Cu2B2Se3S [Pmn2_1] | HSEsol, of the electrons alone, at long wavelengths | refractive index anisotropy (Δn) 0.065 | optical index n 2.736
Sc8O7N [Fm-3m] | r2SCAN | atomic volume 11.0 Å³ per atom
nickel bromate (Ni(BrO3)2) [P2_1] | r2SCAN+U (remark: the magnetic order is undecided) | maximum on-site magnetic moment 1.71 μ_B | net magnetization 0.18 T | energy advantage of parallel spin alignment over the best alternative arrangement 0.0 meV per magnetic atom
TlCuHfTe3 [Pnma] | phonons at Γ and the response to a field (r2SCAN+rVV10) | εs (AMSET input) 34.5 | effective polar optical phonon energy 13 meV
Nb2V4O9 [P3c1] | r2SCAN+U | calculated Kane parameter Ep for the transition across the lowest direct bandgap 0.03 eV | calculated absorption onset offset E_onset − Eg 0.28 eV | Δn at 589 nm 0.226 | RI at 589 nm 2.15
zincblende magnesium telluride | HSE06 | calculated smallest valence-to-conduction band separation at the same k-point 3.33 eV [expt.: band gap 3.5 eV (quoted in the Experimental column of Table 1)]
Mg4Te3I2 [I-4m2] | HSE06 | calculated smallest valence-to-conduction band separation at the same k-point 3.58 eV
thallium vanadium chloride (TlVCl6) [C2/c], (1 0 -1) facet | r2SCAN+rVV10 | specific surface energy 0.18 J/m2
rubidium iridium boride (RbIr2B2) [I4/mmm] | r2SCAN | net magnetization 0.00 μB per atom
copper cadmium scandium oxide (CuCdScO3) [R3m] | HSE06 | calculated electronic band gap 2.27 eV
Ac2Te3S2 [Cmmm], (010) surface | r2SCAN | E_vac − EF 4.95 eV
NaAsP2S6 [P1] | r2SCANh | calculated electronic band gap 2.63 eV
lithium titanium nitride (LiTi4N4) [I4/m], spin-orbit: if heavy | r2SCAN | r2SCAN electron-phonon resistivity at 300 K in the lowest-resistivity direction, including any SOC correction 13.22 μΩ-cm | resistivity anisotropy ρ_max/ρ_min (r2SCAN, with any spin-orbit correction) 2.31 | phonon contribution to the electrical resistivity at 77 K (Ziman formula) 0.86 μΩ-cm | (1/ρ)(dρ/dT) of the phonon-limited resistivity at 300 K in r2SCAN with any SOC correction 0.498 % per K | r2SCAN Drude scattering time τ of electrons at 300 K, including any SOC correction 11.5 fs | plasma energy ħω_p calculated with r2SCAN, including any SOC shift 4.48 eV
B1 lanthanum monotelluride | PBEsol | calculated electronic band gap 0.00 eV [expt.: band gap 0 eV (NaCl type, a metal, no gap)]
Nb-Zn-Ga compound Nb4ZnGa9 [Cmmm], spin-orbit: if heavy | linear response in r2SCAN | electron-phonon coupling strength from r²SCAN with any correction for spin-orbit interaction 0.59
Hf-Ti-Nb compound HfTi2Nb3 [C2/m], (0 0 1) facet | PBEsol | specific surface energy 1.63 J/m2
lead bismuth telluride (PbBi2Te4) [R-3m], temperature: 300 | Boltzmann equation in r2SCAN+rVV10 | average frequency-normalised phonon linewidth at 300 K (Boltzmann transport, r2SCAN) 2.53 % | wave-like tunneling fraction of the lattice thermal conductivity at 300 K from the Boltzmann transport equation with r2SCAN 8.68 %
YAlTiO5 [C2/c] | DD-RSH-CAM with spin-orbit coupling | calculated excess of the smallest direct bandgap over the fundamental bandgap at the DD-RSH-CAM level 0.16 eV
antiperovskite InSc3N | r2SCAN | bulk resistivity at room temperature 21.5 μΩ-cm
In3SbTe3 [Cm], temperature: 300 | r2SCAN+rVV10 | c-axis lattice thermal conductivity at 300 K from the Boltzmann transport equation with r2SCAN 1.25 W/m·K
Sr3Cd3Sb4 [I-43d] | r2SCANh | atomic volume 29.9 Å³ per atom
TiSi3C4 [P3m1] | HSE06 | calculated smallest valence-to-conduction band separation at the same k-point 2.20 eV | crystallographic density Dx 3.42 g/cm^3 | decomposition energy (negative if stable) 262 meV atom⁻¹
TlBiHf2B4O12 [P-1] | r2SCAN | atomic volume 12.2 Å³ per atom
Zn7O6S [P2_1] | r2SCAN | bulk modulus 134 GPa
calcium nickel cobalt oxide (CaNiCo2O6) [C2/m], temperature: 300 | Boltzmann equation in r2SCAN+rVV10 | mean phonon thermal conductivity κph at 300 K calculated using r2SCAN with van der Waals corrections 30.7 W/m·K | smallest principal value of the lattice thermal conductivity tensor at 300 K from the Boltzmann transport equation with r²SCAN 7.99 W/m·K | κL,max/κL,min at 300 K (r2SCAN, BTE) 5.57 | average frequency-normalised phonon linewidth at 300 K (Boltzmann transport, r2SCAN) 0.47 % | wave-like tunneling fraction of the lattice thermal conductivity at 300 K from the Boltzmann transport equation with r2SCAN 0.86 %
Y2Ba4NaB8O18IBr2 [P4_2nm] | r2SCAN | low-frequency dielectric constant 9.6
Rh3IrP4Te4 [R3] | r2SCAN | crystallographic density Dx 8.45 g/cm^3 | decomposition energy (negative if stable) 47 meV atom⁻¹ | atomisation energy per atom 4.42 eV per atom
Ta-Mo compound TaMo3 [P4/nmm], (1 1 8) facet | r2SCAN | specific surface energy 3.24 J/m2
rubidium erbium beryllium chloride (RbErBeCl6) [P3] | r2SCAN+rVV10 | atomic volume 29.4 Å³ per atom
silver copper tantalum oxide (AgCu4Ta3O12) [P-1], temperature: 300, mass of: Ag, mass: 209.0 | Boltzmann equation in r2SCAN+U, with Ag's mass set to 209 (remark: without scattering by spins) | average lattice thermal conductivity at 300 K (BTE, r2SCAN+U) with the atomic mass of one element changed 3.22 W/m·K | largest eigenvalue of the κl tensor at 300 K (Peierls–Boltzmann equation, r2SCAN+U, mass of one species rescaled) 3.68 W/m·K | lowest directional κL at 300 K (r2SCAN+U, phonon BTE, one element's mass altered) 2.79 W/m·K | r²SCAN+U Boltzmann-transport phonon thermal conductivity anisotropy factor (maximum/minimum) at 300 K with one element's atomic mass altered 1.32 | directionally averaged lattice thermal conductivity of the isotopically pure crystal at 300 K from the Boltzmann transport equation using r²SCAN+U, with an altered atomic mass for one element 3.24 W/m·K | r²SCAN+U phonon BTE thermal conductivity in the a direction at 300 K with a modified mass for one atomic species 3.20 W/m·K
CrFeB8 [P21212] | r2SCAN | net magnetization 0.00 μB per atom
WBSe3 [R-3m], (0001) surface | r2SCAN+rVV10 | valence band maximum below the vacuum level 5.15 eV